Computed values

Within HSE06, Sc4Cu3AgO8 (Imm2) is found to have a calculated VBM–CBM gap of 3.6 eV.
Within HSE06, the Cu3ZnAl2 (0 0 1) surface (Imma) (t_film = 6.3 Å) is found to have a calculated VBM–CBM gap of 0.0 eV.
magnesium nitride (R-3c) was studied in r2SCAN, where its calculated VBM–CBM gap equals 1.8 eV. When Mg3N2 (anti-bixbyite, Ia-3) is measured, the band gap is 2.8 eV.
the Rh2Pt (1 0 0) surface (Pnma) (t_film = 5.4 Å) was studied in HSE12s, where its calculated VBM–CBM gap equals 0.0 eV.
Within vdW-DF3-opt1, Zr3Ti3CoSeS (P-6) is found to have a calculated VBM–CBM gap of 0.0 eV.
Within r2SCAN-L, CaPdAlGe (R3m) is found to have a calculated VBM–CBM gap of 0.0 eV.
Within r2SCAN, CuAlSSe (Ama2) is found to have a calculated VBM–CBM gap of 0.7 eV.
Within HSE06, the Ag2NiGaF8 (0 1 0) surface (Cmmm) (t_film = 11.1 Å) (remark: doubtful) is found to have a calculated VBM–CBM gap of 0.3 eV.
Within LDA, Sc4InGa (Amm2) is found to have a calculated VBM–CBM gap of 0.0 eV.
SnZnS2 (Cm) was studied in GW (G0W0 from PBE), where its calculated VBM–CBM gap equals 2.4 eV.
A sheet of bismuth selenobromide (P63mc) (3 monolayers) was studied in PBEsol+D3(BJ), where its calculated VBM–CBM gap equals 0.9 eV. Measurements on bulk BiSeBr (Pnma) find a band gap of 1.5 eV (experimental value quoted from Springer Materials).
the TaNb4CN4 (1 1 0) surface (I4mm) (t_film = 8.8 Å) was studied in PBEsol, where its calculated VBM–CBM gap equals 0.0 eV.
Within HSE06, the AuIn3 (0 0 1) surface (Pmmn) (t_film = 18.1 Å) is found to have a calculated VBM–CBM gap of 0.0 eV.
Pt6S7O (R32) was studied in r2SCAN, where its calculated VBM–CBM gap equals 0.0 eV.
Within PBEsol, Sc8Sn3GeN2 (Amm2) is found to have a calculated VBM–CBM gap of 0.0 eV.
Within PBEsol, a (110) film of Sr3Zn2Sn4 (about 9 Å thick (on the ordered crystal's own axes), with Si for the outermost Sn) is found to have a calculated VBM–CBM gap of 0.0 eV.
Within N12-SX, YAlCO (P63mc) is found to have a calculated VBM–CBM gap of 2.2 eV.
Within HSE06, the silver chloride (11-20) surface (R3m) (t_film = 4.2 Å) is found to have a calculated VBM–CBM gap of 3.4 eV. Experiment gives bulk AgCl (phase not stated) a band gap of 3.3 eV (single crystal, 4.2 K, indirect).
Within HSE06, the CuGeNO (0 1 0) surface (Pmc21) (t_film = 13.5 Å) is found to have a calculated VBM–CBM gap of 2.1 eV.
Within WC, the Zr2PdSe6 (1 0 0) surface (C2/m) (t_film = 9.9 Å) (remark: doubtful: the gap is so narrow that the bands may be crossed or inverted) is found to have a calculated VBM–CBM gap of 0.1 eV.
Within HSE06, Cs2RuF2I4 (I4/mmm) is found to have a calculated VBM–CBM gap of 1.8 eV.
A sheet of Li2PdI6 (P-31m) (2 monolayers) was studied in HISS+SOC, where its calculated VBM–CBM gap equals 1.2 eV.
CsRb3Pd2H8 (P-4) was studied in HSE06, where its calculated VBM–CBM gap equals 4.3 eV.
A (001) film of SrMgZn (around 8 Å in thickness, indices relative to the ordered structure's axes, outermost Sr exchanged for Ca) was studied in HSE06, where its calculated VBM–CBM gap equals 0.0 eV.
Within HSE03, the Tl2ZrSe3 (0 1 0) surface (P21/m) (t_film = 4.0 Å) is found to have a calculated VBM–CBM gap of 2.4 eV.
Within rMS-RPBEl, the SrCaRhGa (11-20) surface (R3m) (t_film = 10.6 Å) is found to have a calculated VBM–CBM gap of 0.0 eV.
A (11-20) film of Zr2WVC4 (≈8 Å thick, Zr → Ta substitution at the outermost Zr sites) was studied in HSE12s, where its calculated VBM–CBM gap equals 0.0 eV.
Within optPBE-vdW, AuAlS2 (P2/c) is found to have a calculated VBM–CBM gap of 0.7 eV.
Within PBEsol+SOC, Fe2Al (I41/amd) is found to have a calculated VBM–CBM gap of 0.0 eV.
Within HSE06, the YPtAg (0 1 0) surface (Cmcm) (t_film = 9.5 Å) is found to have a calculated VBM–CBM gap of 0.0 eV.
Within HSE12s, the Cu2ZnGeS2Se2 (1 1 0) surface (Pmn21) (t_film = 10.0 Å) is found to have a calculated VBM–CBM gap of 2.3 eV. As measured, Cu2ZnGeS2Se2 (alloy, I-4) has a band gap of 1.69 eV (film, external quantum efficiency edge).
Cd5HgS3Se3 (Cm) was studied in LDA, where its calculated VBM–CBM gap equals 0.4 eV.